Calculated properties

With HSE06@PBE, we obtain for a (110) slab of zinc blende beryllium sulphide (20.7 Å slab) a calculated minimum vertical band gap of 4.265 eV.
Calculations on sodium aurate (space group C2/m) with PBE0@PBE yield a calculated minimum vertical band gap of 3.924 eV.
Calculations on the (11-20) surface of Ga4C3 (space group R-3m) (6.7 Å film) with GGA-PBEsol yield a calculated minimum vertical band gap of 0.795 eV.
With r²SCAN, we obtain for a (010) slab of calcium magnesium silicide (space group Pnma) (6.6 Å slab) a calculated minimum vertical band gap of 0.362 eV. As measured, bulk CaMgSi (Pnma) has a band gap of 0.26 eV (photoemission).
Calculations on a (100) slab of Cd3SSeTe (space group Imm2) (6.6 Å slab) with PBE0@PBE yield a calculated minimum vertical band gap of 2.644 eV.
Calculations on tungstenite (tungsten disulphide) (space group P63/mmc) with HSE06@PBE yield a calculated minimum vertical band gap of 2.270 eV. As measured, it has a smallest direct gap of 1.97 eV (spectroscopic ellipsometry).
With HSE, we obtain for a (10-10) slab of hexagonal-diamond germanium (10.4 Å layer with hydrogen surface passivation) a calculated minimum vertical band gap of 1.414 eV.
Calculations on the (100) surface of SiSn (space group Pmm2) (6.4 Å film, hydrogen-capped) with HSE yield a calculated minimum vertical band gap of 2.032 eV.
With HSE06@PBE, we obtain for the (110) surface of MgHfN2 (space group I-42d) (5.1 Å film) a calculated minimum vertical band gap of 2.260 eV.
With GGA-PBEsol, we obtain for a 2D sheet of ZrHfSe4 (space group C2/m) (2L) a calculated minimum vertical band gap of 0.418 eV.
With DFT-LDA, we obtain for a (010) slab of Nb2AsP (space group Imm2) (3.4 Å slab) (remark: doubtful: the gap is so narrow that the bands may be crossed or inverted) a calculated minimum vertical band gap of 0.065 eV.
Calculations on a 2D sheet of bismuth(III) telluride (space group R-3m) (3L) with PBE0@PBE yield a calculated minimum vertical band gap of 1.186 eV. In the lab, bulk Bi2Te3 (R-3m) shows a smallest direct gap of 0.18 eV.
Calculations on a (11-20)-oriented film of KCsBr2 (ca. 7 Å thick) with PBE0@PBE yield a calculated minimum vertical band gap of 5.719 eV.
With HSE06@PBE, we obtain for Hf3S5Se (space group Cm) a calculated minimum vertical band gap of 1.720 eV. As measured, Hf3S5Se (alloy, P-3m1) has a band gap of 1.73 eV (300 K, optical absorption edge).
With HSE06@PBE, we obtain for ZnCd3Se4 (space group P3m1) a calculated minimum vertical band gap of 1.509 eV.
With revPBE+D3, we obtain for the (110) surface of rutile GeO2 (space group P42/mnm) (6.3 Å film) a calculated minimum vertical band gap of 1.785 eV. As measured, bulk GeO2 (rutile, P42/mnm) has a band gap of 4.6 eV (single crystal, spectroscopic ellipsometry).